B3LYP run on magnesium cadmium mercury sulfide Mg4CdHgS6 (P1, #1), on the lattice of Mg4CdHgSe6 finished: theoretical smallest direct gap = 2.793 eV
HSE06 run on InGa6P4As3 (R3m, #160) finished: theoretical smallest direct gap = 1.653 eV, hole mass (harmonic mean over directions) = 0.230 m_e
SCAN run on Au2CdGeS3Se (Cm, #8) finished: theoretical smallest direct gap = 0.801 eV
HISS+SOC run on silver lutetium sulfide AgLuS2 (R-3m, #166) finished: theoretical smallest direct gap = 3.975 eV
optB88-vdW run on CdCl2 (cadmium chloride) (R-3m, #166) finished: theoretical smallest direct gap = 3.442 eV [observed: band gap = 6.4 eV (single crystal, near-normal-incidence reflectance)]
GLLB-SC run on rubidium aluminum phosphide RbAlP (C2/m, #12), -0.8% uniaxial strain along [010] finished: theoretical smallest direct gap = 2.164 eV
r²SCAN0 run on Al7PAs2Sb4 (R3m, #160), at 4 GPa finished: theoretical smallest direct gap = 2.121 eV
GLLB-SC run on Sr2SiS4 (P21/m) finished: theoretical smallest direct gap = 5.502 eV [observed: band gap = 4.35 eV (monoclinic P21/m, powder, diffuse reflectance)]
HSE06 run on potassium strontium lead iodide K2SrPbI6 (Fm-3m, #225) finished: theoretical smallest direct gap = 3.919 eV, hole mass (harmonic mean over directions) = 0.894 m_e
r²SCAN0 run on In3GaP2As2 (Cmm2, #35) finished: theoretical smallest direct gap = 1.895 eV
DSH run on ZrSb2O6F2 (P-3m1, #164) finished: theoretical smallest direct gap = 5.542 eV
HSE06 run on barium aluminum hafnium oxide BaAl2HfO6 (R-3, #148) finished: theoretical smallest direct gap = 5.632 eV, median energy of the optical transitions = 12.46 eV